{"formula": "tetragonal AgIn2AsSe2 (001)", "sg": "I-4m2", "xc": "r²SCAN+rVV10", "ionization potential [eV]": 5.35}
{"formula": "orthorhombic CaCdO2 (102)", "sg": "Pnma", "xc": "DFT (r2SCAN)", "ionization potential [eV]": 4.17}
{"formula": "calcium-ferrite-type CaGa2O4 (001)", "sg": "Pnma", "xc": "DFT (r2SCAN)", "ionization potential [eV]": 4.96}
{"formula": "ScSeF", "sg": "Cmcm", "case": "(010) surface", "xc": "DFT (r2SCAN)", "ionization potential [eV]": 5.47}
{"formula": "tetragonal MgNb2O6 (110)", "sg": "P42/mnm", "xc": "DFT (r2SCAN)", "ionization potential [eV]": 7.50}
{"formula": "rhombohedral La6WO12 (0001)", "sg": "R-3", "xc": "DFT (r2SCAN)", "ionization potential [eV]": 5.53}
{"formula": "spinel CdCr2O4 (100)", "xc": "r²SCAN+U", "ionization potential [eV]": 4.25}
{"formula": "orthorhombic KHf2N3 (001)", "sg": "Cmcm", "xc": "DFT (r2SCAN)", "ionization potential [eV]": 3.44}
{"formula": "hexagonal CsMgBr3 (10-10)", "sg": "P63/mmc", "xc": "r²SCAN+rVV10", "ionization potential [eV]": 6.03}
{"formula": "orthorhombic TbTeI (001)", "sg": "Pmmn", "xc": "r²SCAN+rVV10", "remark": "4f levels left out", "ionization potential [eV]": 5.89}
{"formula": "tetragonal Sr2GeO4 (001)", "sg": "I4/mmm", "xc": "DFT (r2SCAN)", "ionization potential [eV]": 3.88}
{"formula": "orthorhombic TlO(OH)", "sg": "Pmn21", "case": "(010) face", "xc": "DFT (r2SCAN)", "ionization potential [eV]": 6.02}
{"formula": "ScSbTe3", "sg": "Pnma", "case": "(001) surface", "xc": "r²SCAN+rVV10", "ionization potential [eV]": 5.12}
{"formula": "monoclinic LiTa3O8 (001)", "sg": "P21/c", "xc": "DFT (r2SCAN)", "ionization potential [eV]": 8.93}
{"formula": "PbZrO3", "sg": "Pbam", "case": "(001) surface", "xc": "DFT (r2SCAN)", "ionization potential [eV]": 5.28}
{"formula": "cubic NaUF6 (100)", "sg": "Fm-3m", "xc": "r²SCAN+rVV10", "ionization potential [eV]": 6.90}
{"formula": "chalcopyrite ZnSnP2 (110)", "sg": "I-42d", "xc": "r²SCAN+rVV10", "ionization potential [eV]": 5.38, "experimental value": "ZnSnP2 (I-42d): ionisation energy = 5.2 eV"}
{"formula": "orthorhombic CaYBiSe4 (001)", "sg": "Pnma", "xc": "DFT (r2SCAN)", "ionization potential [eV]": 5.80}
{"formula": "hexagonal ScAlCO (10-10)", "sg": "P63mc", "xc": "r²SCAN+rVV10", "ionization potential [eV]": 4.17}
{"formula": "trigonal Sr3Mg8Mn(PO4)8 (02-21)", "sg": "P-3", "xc": "DFT (r2SCAN)", "ionization potential [eV]": 4.88}
{"formula": "NaTbO2", "sg": "R-3m", "case": "(10-14) surface", "xc": "DFT (r2SCAN)", "remark": "4f levels left out", "ionization potential [eV]": 4.57}
{"formula": "CaGa2As2", "sg": "R-3m", "case": "(10-14) surface", "xc": "DFT (r2SCAN)", "ionization potential [eV]": 3.44}
{"formula": "YAP (YAlO3)", "case": "(121) face", "xc": "r²SCAN+rVV10", "ionization potential [eV]": 6.70}
{"formula": "tetragonal HgInAlS4 (100)", "sg": "I-4", "xc": "r²SCAN+rVV10", "ionization potential [eV]": 6.67}